Calculated properties

At the DFT-HSE06 level, Ga2InP3 (100) (C2/m) (11.9 Å thick) shows a calculated E_gap of 1.12 eV. According to r²SCAN+D3(BJ)-ATM, a 2D slab of AgP2ScSe6 (P-31c) (3 monolayers) has a calculated E_gap of 1.83 eV. According to DFT-HSE06, I4Ra (100) (P-1) (11.6 Å thick) has a calculated E_gap of 2.58 eV. According to LDA (VWN), a (100) film of NbPt (about 9 Å thick, with Ti for the outermost Nb) has a calculated E_gap of 0.00 eV. According to TM, BrCl6CuK2 (I4/mmm) has a calculated E_gap of 0.60 eV. According to DFT-HSE06, Au2Cu3In (P-62m) has a calculated E_gap of 0.00 eV. At the GW (G₀W₀@PBEsol) level, a 2D slab of Bi2Se2Te (R3m) (1-layer) shows a calculated E_gap of 1.45 eV. Measurements on bulk Bi2Se2Te (alloy, R-3m) find a band gap of 0.25 eV (ARPES at 10-80 K). According to HISS, CuRh4 (I4/m) has a calculated E_gap of 0.00 eV. According to DFT-HSE06, the (100) surface of VAu3 (P4/nmm) (9.3 Å film) has a calculated E_gap of 0.00 eV. According to SOGGA, CuPd4Sn (010) (C2/m) (17.2 Å thick) has a calculated E_gap of 0.00 eV. According to DFT-r2SCAN, Cu5GePt4 (100) (P-1) (8.5 Å thick) has a calculated E_gap of 0.00 eV. At the DFT-HSE06 level, Mg2InN (P63/mmc) shows a calculated E_gap of 0.00 eV. At the HSE06+D3 level, Al2Mg2Se5 (P-3m1) shows a calculated E_gap of 2.19 eV. At the DFT-PBEsol level, Cs3CuK2Sb2 (C2/m) shows a calculated E_gap of 1.15 eV. According to DFT-HSE06, a thin (001)-oriented layer of TaV5W6 (film thickness ~13 Å, {110}-oriented with respect to the parent cubic axes, Nb in place of the outermost V) has a calculated E_gap of 0.00 eV. According to DFT-r2SCAN, Al10As2GaInN10 (P1) has a calculated E_gap of 0.00 eV.